First-principles data

Compound & Space group & Theory & Result & experiment \\
\hline
RbSeF$_{5}$ & Pnma & r2SCAN & average frequency weighted by the Rb partial VDOS 73 cm^-1; average frequency weighted by the Se partial VDOS 258 cm^-1; average frequency weighted by the F partial VDOS 282 cm^-1 & - \\
WC-type RuB & - & r2SCAN & average frequency weighted by the Ru partial VDOS 242 cm^-1; average frequency weighted by the B partial VDOS 538 cm^-1 & - \\
RhSi & Pnma & r2SCAN & average frequency weighted by the Rh partial VDOS 175 cm^-1; average frequency weighted by the Si partial VDOS 325 cm^-1 & - \\
Ni2Si & Pnma & r2SCAN & average frequency weighted by the Ni partial VDOS 201 cm^-1; average frequency weighted by the Si partial VDOS 319 cm^-1 & - \\
orthorhombic LaInO$_{3}$ & - & r2SCAN & average frequency weighted by the La partial VDOS 129 cm^-1; average frequency weighted by the In partial VDOS 181 cm^-1; average frequency weighted by the O partial VDOS 369 cm^-1 & - \\
MgIn2Te4 & I-4 & r2SCAN+rVV10 & average frequency weighted by the Mg partial VDOS 225 cm^-1; average frequency weighted by the In partial VDOS 116 cm^-1; average frequency weighted by the Te partial VDOS 99 cm^-1 & - \\
AgGaSnSe$_{4}$ & I$\bar{4}$ & r2SCAN+rVV10 & average frequency weighted by the Ag partial VDOS 77 cm^-1; average frequency weighted by the Ga partial VDOS 172 cm^-1; average frequency weighted by the Sn partial VDOS 143 cm^-1; average frequency weighted by the Se partial VDOS 146 cm^-1 & - \\
BaSr2O3 & P-3m1 & r2SCAN & average frequency weighted by the Ba partial VDOS 101 cm^-1; average frequency weighted by the Sr partial VDOS 138 cm^-1; average frequency weighted by the O partial VDOS 274 cm^-1 & - \\
orthorhombic inverse perovskite Ca$_{3}$SiO & Pnma & r2SCAN & average frequency weighted by the Ca partial VDOS 184 cm^-1; average frequency weighted by the Si partial VDOS 197 cm^-1; average frequency weighted by the O partial VDOS 354 cm^-1 & - \\
Cm$_{6}$HfO$_{12}$ & R$\bar{3}$ & r2SCAN & average phonon wavenumber 266 cm^-1; Θ$_{D}$ from the first moment of the phonon DOS 511 K; width of the largest phonon bandgap 145 cm^-1; ZPE 49.5 meV/atom; specific heat capacity at constant volume c$_{V}$ (T = 298 K) 0.218 kJ/(kg K) & - \\
BaRuO$_{4}$ & P2$_{1}$/c & r2SCAN & average frequency weighted by the Ba partial VDOS 92 cm^-1; average frequency weighted by the Ru partial VDOS 229 cm^-1; average frequency weighted by the O partial VDOS 379 cm^-1 & - \\
Zr$_{3}$AlN & Cmcm & r2SCAN & average frequency weighted by the Zr partial VDOS 177 cm^-1; average frequency weighted by the Al partial VDOS 270 cm^-1; average frequency weighted by the N partial VDOS 463 cm^-1 & - \\
CaAuAl & Pnma & r2SCAN & average frequency weighted by the Ca partial VDOS 171 cm^-1; average frequency weighted by the Au partial VDOS 78 cm^-1; average frequency weighted by the Al partial VDOS 225 cm^-1 & - \\
LaCrGe3 & P63/mmc & r2SCAN & average phonon wavenumber 154 cm^-1; Θ$_{D}$ from the first moment of the phonon DOS 296 K; width of the largest phonon bandgap 0 cm^-1; ZPE 28.7 meV/atom; specific heat capacity at constant volume c$_{V}$ (T = 298 K) 0.290 kJ/(kg K) & Debye temperature = 253 K (polycrystal, calorimetric, relaxation calorimetry) \\
BIBO (BiB$_{3}$O$_{6}$) & - & r2SCAN & average frequency weighted by the Bi partial VDOS 110 cm^-1; average frequency weighted by the B partial VDOS 887 cm^-1; average frequency weighted by the O partial VDOS 544 cm^-1 & - \\
2H-NbS$_{2}$ & - & r2SCAN+rVV10 & average frequency weighted by the Nb partial VDOS 195 cm^-1; average frequency weighted by the S partial VDOS 280 cm^-1 & - \\